Calculated properties

HSE06+D3(BJ) run on InGaN2 in P3m1 finished: calculated width of the largest electronic gap close to E_F = 1.353 eV, calculated gap between the highest occupied and lowest unoccupied levels = 1.353 eV [expt.: In0.5Ga0.5N (alloy, wurtzite, P63mc): band gap = 1.75 eV (film, 295 K, optical absorption)]